First-principles data

BaSc2(SeO3)4 (P-1)
functional: HSE06
calculated least direct gap: 5.65 eV
calculated band gap with spin-orbit coupling: 5.63 eV

HoVO4 (I41/a)
functional: HSE06
remark: 4f levels left out
calculated least direct gap: 4.31 eV
measured: HoVO4 (I41/amd): band gap = 3.79 eV (optical absorption)

Cu2ZnGeTeSe3 (Cm, #8)
functional: HSE06
calculated least direct gap: 0.66 eV
calculated band gap with spin-orbit coupling: 0.57 eV

Li4Zr3O8 (C2/m)
functional: HSE06
calculated least direct gap: 4.89 eV
calculated band gap with spin-orbit coupling: 4.66 eV